Computed values

r²SCAN predicts that K2NiF4-type Ca2GeO4 in I4/mmm (-0.75% biaxial strain in the (001) plane) has a directionally averaged hole effective mass (harmonic mean) of 1.282 m0, a strain energy Es of 1.364 meV/atom and a ⟨σ∥⟩ (tension positive) of -2.117 GPa.
r²SCAN gives AlB3P3As in Cm a directionally averaged hole effective mass (harmonic mean) of 0.338 m0.
mBJ gives Sc2Se2Te in Immm a directionally averaged hole effective mass (harmonic mean) of 0.288 m0.
rMS-RPBEl predicts that Cu3AgNb4O12 in P1 (at p = 2.5 GPa) (remark: doubtful) has a directionally averaged hole effective mass (harmonic mean) of 2.420 m0.
vdW-DF3-opt2 predicts that CsLiCdSe2 in Cm has a directionally averaged hole effective mass (harmonic mean) of 0.798 m0.
LDA predicts that Cs3AuGe4 in Pmmn has a directionally averaged hole effective mass (harmonic mean) of 0.438 m0.
r²SCAN gives CuPbSeF in P4/nmm a directionally averaged hole effective mass (harmonic mean) of 1.085 m0, a modulus of rigidity (Hill average) of 21.86 GPa, an isotropic Young's modulus in the Voigt–Reuss–Hill (VRH) scheme of 59.46 GPa, a single-crystal elastic constant C11 of 116.7 GPa and a single-crystal elastic constant C12 of 47.94 GPa.
WC predicts that Na2Nb2Se3Te in P3m1 has a directionally averaged hole effective mass (harmonic mean) of 0.775 m0.
HSE06 gives an atomically thin sheet of C3NH5I (lattice parameters set to C3NH5Br values) (remark: doubtful) a directionally averaged hole effective mass (harmonic mean) of 2.325 m0.
GGA-PBEsol gives orthorhombic BeSiN2 (+1.5% biaxial strain parallel to (001), zero out-of-plane strain) a directionally averaged hole effective mass (harmonic mean) of 0.728 m0, a strain energy Es of 6.695 meV/atom and a ⟨σ∥⟩ (tension positive) of 8.487 GPa.
GGA-PBEsol gives BaCa5O6 in C2/m (+3% (001) biaxial strain) (remark: doubtful) a directionally averaged hole effective mass (harmonic mean) of 0.926 m0.
LDA gives C20H10N2 in P-1 (at p = 4.5 GPa) a directionally averaged hole effective mass (harmonic mean) of 2.221 m0.
AK13 gives Ga7AlTe2Se6 in P3m1 (uniaxially strained by -2% along [1-100]) a directionally averaged hole effective mass (harmonic mean) of 0.342 m0.
rev-vdW-DF2 predicts that C4H20B4Cl2N2O6 in P-1 (at 3 GPa) (remark: doubtful) has a directionally averaged hole effective mass (harmonic mean) of 5.266 m0.
mBJ predicts that RbKCuP in P2_1/m (remark: doubtful) has a directionally averaged hole effective mass (harmonic mean) of 3.285 m0.
GGA-PBEsol gives Mg2CdZn2Se5 in I-4m2 a directionally averaged hole effective mass (harmonic mean) of 0.323 m0.
Measurements on unstrained Bi2O2Se (I4/mmm) find a hole mass of 0.3 m_e (single crystal, transverse, ARPES). LDA gives Bi2O2Se in I4/mmm (-0.75% uniaxial strain along [100]) (remark: doubtful: the gap is so narrow that the bands may be inverted) a directionally averaged hole effective mass (harmonic mean) of 0.428 m0.
HSE06+D3 gives PF3 in Ama2 (at p = 4 GPa) (remark: doubtful) a directionally averaged hole effective mass (harmonic mean) of 5.654 m0.
WC gives SnSi5C6 in R3 (uniaxially strained by -3% along [0001]) a directionally averaged hole effective mass (harmonic mean) of 0.747 m0.
GGA-PBEsol gives SrCa3Po4 in Pm-3m (+0.5% (110) biaxial strain) a directionally averaged hole effective mass (harmonic mean) of 0.232 m0, a median photon energy of the optical transitions of 4.137 eV, a strain energy Es of 0.297 meV/atom and a ⟨σ∥⟩ (tension positive) of 0.333 GPa.
r²SCAN predicts that NiN4H6O4 in C2/m (remark: doubtful) has a directionally averaged hole effective mass (harmonic mean) of 6.700 m0.
r²SCAN predicts that Cs2CaSnO4 in P2/m has a directionally averaged hole effective mass (harmonic mean) of 1.261 m0.
HSE06+D3 predicts that C4H6N2S2Sn in Pmmn (at 1 GPa) (remark: doubtful) has a directionally averaged hole effective mass (harmonic mean) of 2.937 m0.
r²SCAN+rVV10 predicts that SnGe3Se3Te in Pm (-1.2% biaxial strain in the (001) plane) has a directionally averaged hole effective mass (harmonic mean) of 0.348 m0, a strain energy Es of 2.099 meV/atom and a ⟨σ∥⟩ (tension positive) of -1.015 GPa.